First-principles data

We ran DFT-PBEsol on AgO (P4₂/mmc) (biaxially strained by +1.6% in the (001) plane) (remark: without LO-TO splitting) and found that its ω_max(Γ) is 469 1/cm.

When TiAsCl (P3m1) is calculated with PBE+D3(BJ) (remark: without LO-TO splitting), the ω_max(Γ) is 320 1/cm.

We ran DFT-PBEsol on In2GaPSb2 (I-4m2) (-2% uniaxial strain along [001]) (remark: without LO-TO splitting) and found that its ω_max(Γ) is 284 1/cm.

When PbSn₄S₅ (I4/mmm) is calculated with MACE-MPA-0 (machine-learned potential) (remark: without LO-TO splitting), the ω_max(Γ) is 242 1/cm.

We ran GFN1-xTB (tight binding) on ordered GaP₀.₂₅As₀.₅Sb₀.₂₅ (I4̄2m) (in the In₄PAs₂Sb lattice) (remark: without LO-TO splitting) and found that its ω_max(Γ) is 220 1/cm.

We ran SevenNet-l3i5 (machine-learned potential) on Sc₅Al₂As₇ (C2/m) (remark: without LO-TO splitting) and found that its ω_max(Γ) is 237 1/cm.

In experiments on unstrained Se (trigonal, P3121), the highest zone-centre phonon is 233 cm⁻¹ (vibrational spectroscopy). We ran PBE+D3(BJ) on trigonal Se (P3221) (+1% biaxial strain in the (0001) plane) (remark: without LO-TO splitting) and found that its ω_max(Γ) is 205 1/cm.

We ran PET-OMAD-S+D3(BJ) (machine-learned potential) on LiInW2O8 (P2) (remark: without LO-TO splitting) and found that its ω_max(Γ) is 903 1/cm.

Experiment gives Si0.5Ge0.5 (diamond-type random alloy, Fd-3m) a highest zone-centre phonon of 490 cm⁻¹ (film, 300 K, Raman scattering). We ran DFT-PBEsol on ordered Si₀.₅Ge₀.₅ (Imm2) (biaxially strained by -1.5% in the (100) plane) (remark: without LO-TO splitting) and found that its ω_max(Γ) is 498 1/cm.

When RbAuSe (Cmcm) is calculated with DFT-PBE (remark: without LO-TO splitting), the ω_max(Γ) is 222 1/cm.

When cristobalite-type BPO₄ (-0.5% axial strain in the [110] direction) is calculated with DFT (r2SCAN) (remark: without LO-TO splitting), the ω_max(Γ) is 1127 1/cm.

We ran PET-OMAD-S (machine-learned potential) on TaVN2 (P-6m2) (remark: without LO-TO splitting) and found that its ω_max(Γ) is 640 1/cm.

When purple gold (AuAl₂) is calculated with EAM (force field) (remark: without LO-TO splitting), the ω_max(Γ) is 191 1/cm.

When BaPbHf₂O₆ (P4/mmm) is calculated with MACE-MPA-0 (machine-learned potential) (remark: without LO-TO splitting), the ω_max(Γ) is 757 1/cm.

When ZrNbN₂ (P6̄m2) (biaxially strained by -1.5% in the (0001) plane) is calculated with SevenNet-l3i5 (machine-learned potential) (remark: without LO-TO splitting), the ω_max(Γ) is 760 1/cm.

We ran DFT (LDA) on ordered Sn₀.₅Ge₀.₂₅Si₀.₂₅ (Pmm2) (remark: without LO-TO splitting) and found that its ω_max(Γ) is 347 1/cm.